| formula | space group | case | measured | method | remark | computed smallest direct gap [eV] |
|---|---|---|---|---|---|---|
| tetragonal Zr<sub>2</sub>TiSiO<sub>8</sub> | I-4m2 | +2% biaxial strain in the (001) plane, other dimensions held | - | B3LYP | - | 5.358 |
| trigonal Cu<sub>2</sub>InAlO<sub>4</sub> | P-3m1 | - | - | revPBE | - | 1.214 |
| tetragonal Pb<sub>2</sub>GaTaN<sub>4</sub> | P4mm | at 9 GPa | - | GLLB-SC | - | 1.403 |
| hexagonal SnZnS<sub>2</sub> | P-6m2 | - | - | HSE06@PBE | - | 1.245 |
| NaAgClBr | R3m | - | - | MS2 | - | 2.775 |
| RuFeTe4 | P2/m | - | - | PW91 | - | 0.846 |
| monoclinic As<sub>2</sub>Sb<sub>2</sub>S<sub>3</sub>Te<sub>3</sub> | Cm | - | - | HSE06@PBE | doubtful: the step to a band edge, which was taken from another method's bands, may not hold here | 0.395 |
| CaHI | - | nanosheet | - | GGA-PBEsol | - | 3.932 |
| monoclinic Cd<sub>2</sub>SnSiN<sub>4</sub> | Pc | - | - | HSE06@PBE | - | 1.601 |
| perovskite BaZrS3 | Pnma | +1.5% biaxial strain in the (010) plane | unstrained BaZrS3 (perovskite, Pnma): band gap = 1.73 eV (direct, UV-Vis and photoluminescence) | PBE0@PBE | - | 2.696 |
| In5AlP4As2 | P3m1 | -1% biaxial strain in the (0001) plane | - | r2SCAN meta-GGA | - | 0.918 |
| Na3In2Cl5 | C2/m | - | - | PBE0@PBE | - | 4.413 |
| tetragonal SrCaTi<sub>2</sub>O<sub>6</sub> | P4/mmm | - | - | SCAN | - | 2.616 |
| Cd2SSe | P3m1 | +1.5% uniaxial strain along [0001] | - | DFT-LDA | - | 0.348 |
| orthorhombic Tl<sub>2</sub>ClI | Amm2 | - | - | HSE06@PBE | - | 2.095 |
| InAlO3 | R32 | +1.6% biaxial strain in the (11-20) plane | - | HSE06@PBE | - | 4.316 |
| WMoO6 | - | sheet, +1.6% biaxial strain in its plane | - | r2SCAN meta-GGA | - | 2.984 |
| monoclinic NaLiAl<sub>2</sub>O<sub>4</sub> | Pc | +1% biaxial strain in the (100) plane | - | HSE06@PBE | - | 5.960 |
| orthorhombic ScPb<sub>2</sub>TaO<sub>6</sub> | Amm2 | +1.2% biaxial strain in the (010) plane | - | HSE06 hybrid DFT | - | 4.089 |
| monoclinic BaSO<sub>3</sub> | P2<sub>1</sub>/m | - | - | WC | - | 4.245 |
| tetragonal Zn<sub>4</sub>SnSiO<sub>8</sub> | I-4 | - | - | GGA-PBEsol | - | 1.780 |
| rhombohedral PbSc<sub>2</sub>ZrO<sub>6</sub> | R32 | at 12 GPa | - | GGA-PBEsol | - | 2.112 |
| wurtzite InN | P63mc | - | band gap = 0.67 eV | HSE06 hybrid DFT | - | 0.554 |
| orthorhombic TiSi<sub>2</sub>O<sub>6</sub> | C222 | - | - | DFT-LDA | - | 4.373 |
| tetragonal Pb<sub>2</sub>SnTiO<sub>6</sub> | P4/mmm | - | - | HSE06 hybrid DFT | - | 3.034 |
| Ca2SnO4 | Pbam | on the lattice of Ca2PbO4 | unstrained Ca2SnO4 (Pbam): band gap = 5.05 eV | r2SCAN meta-GGA | - | 3.091 |
| Mg2AsI | R3m | at 2 GPa | - | HSE06@PBE | - | 1.596 |
| trigonal LaLuO<sub>3</sub> | P3m1 | - | LaLuO3 (Pnma): optical gap = 5.6 eV (at an unstated temperature, on a single crystal) | GW (G₀W₀@PBE) | doubtful | 5.460 |
| trigonal Mg<sub>3</sub>S<sub>2</sub>Se | P-3m1 | +1% biaxial strain in the (11-20) plane | - | GLLB-SC | - | 4.978 |
| monoclinic GaAl<sub>2</sub>Sb<sub>3</sub> | Cc | - | - | HSE06@PBE | - | 1.534 |
| rhombohedral SnHf<sub>5</sub>N<sub>8</sub> | R-3m | - | - | HSE06@PBE | - | 2.769 |
| orthorhombic Si<sub>2</sub>GeO<sub>6</sub> | C222 | +1% biaxial strain in the (010) plane | - | r2SCAN meta-GGA | - | 5.369 |